Simulation summary

YbMgS2 in P4/mmm; r2SCAN; ΔE_f: -2.0 eV atom⁻¹
LiBeH₃ in #15; DD-RSH-CAM; offset of the lowest direct gap above the band gap calculated with DD-RSH-CAM: 0.55 eV
NaSc₂O₄H in #164; r2SCAN; volumetric mass density: 3.41 g cm⁻³; energy relative to the most stable decomposition products: 37 meV atom⁻¹; cohesive energy E_c: 5.78 eV atom⁻¹
BiCdS₂Br in #12; r2SCAN; ΔE_f: -0.7 eV atom⁻¹
Zr₅Al₃B in #193, NM calculation; r2SCAN; volumetric mass density: 5.34 g cm⁻³; cohesive energy E_c: 5.56 eV atom⁻¹; DOS(E_F): 0.697 per eV per atom
MnTcI₆ in #146; r²SCAN+U+rVV10; computed bandgap energy: 1.0 eV
HfVF₆ in #225; r²SCAN+rVV10; size of the bipolar splitting: 0.00 eV
BaNiS2 in P4/nmm; HSE06; computed bandgap energy: 0.8 eV
sodium trifluoromanganate (NaMnF₃) in #62; r²SCAN+U+rVV10; volume per atom: 12 Å³/atom [measured: volume = 12.76 Å³/atom (diffraction)]
monocalcium ferrite (CaFe₂O₄) in #63; r²SCAN+U; modulus of rigidity (G): 90.8 GPa; Young's modulus of elasticity: 233 GPa
(C₂H₈N)₂(Br₂)Br₂ in #12; r²SCAN+D4; total magnetic moment per atom: 0.0 μB/atom
BaVB₂O₆ in #148; a learned potential, on a structure that the potential relaxed and DFT didn't; V_MLIP (MLIP-relaxed geometry, not DFT-relaxed): 11.59 Å³/atom; MLIP formation energy (MLIP-relaxed structure, no DFT relaxation): -2.844 eV atom⁻¹; ML-potential decomposition energy (negative if stable, structure relaxed by the potential and not by DFT): 74 meV atom⁻¹
Ba₅O₂S₃ in #139; HSE06; computed bandgap energy: 1.1 eV
CdCoTe₂ in #26, transition: Néel; r²SCAN+rVV10 fit to orders, mean field; mean-field T_N from exchange constants fitted to magnetic orderings: 486 K
Ce₂Pt₃Si₅ in #72; r2SCAN; largest site-resolved magnetic moment: 0.90 μ_B; volume magnetization μ_0M: 0.00 T; modulus of the electron spin polarization P(E_F): 0.0 %; energy change from FM to the most stable non-FM ordering: -6 meV per magnetic atom
alpha-molybdenum(III) chloride; HSE06; computed bandgap energy: 3.2 eV
FeNiSi₂ in #1; r2SCAN; ΔE_f: -0.4 eV atom⁻¹
KAgF₂ in #141; r²SCAN+rVV10; ΔE_f: -2.0 eV atom⁻¹
AlCrO₃ in #161, transition: Curie; r²SCAN+U fit to orders; Weiss constant from a fit to ordered spin states: 99 K; magnon bandwidth from energy mapping: 36 meV; D_sw (energy-mapping method): 32 meV Å²
YFeGa₄ in #51, NM calculation; r2SCAN; volume per atom: 17 Å³/atom
Mo₃Ru₃H₅ in #156; r2SCAN; ΔE_f: 0.0 eV atom⁻¹
BaCaPb in #62; HSE06; computed bandgap energy: 0.6 eV
K₂VBr₄ in #55; PBE; volumetric mass density: 3.28 g cm⁻³; energy relative to the most stable decomposition products: 46 meV atom⁻¹; cohesive energy E_c: 3.14 eV atom⁻¹
ZrTiTaB₆ in #194; r2SCAN; volumetric mass density: 7.64 g cm⁻³; energy relative to the most stable decomposition products: 22 meV atom⁻¹; cohesive energy E_c: 7.12 eV atom⁻¹; DOS(E_F): 0.17 per eV per atom